- BiSeI [Pnma]: r2SCAN+rVV10 theoretical band gap 1.22 eV; vs expt.: band gap = 1.29 eV (powder, diffuse reflectance)
- PbTiO3 [R-3c]: r2SCAN electronic permittivity 7.59; vs expt.: PbTiO3 (P4mm): electronic permittivity = 6.25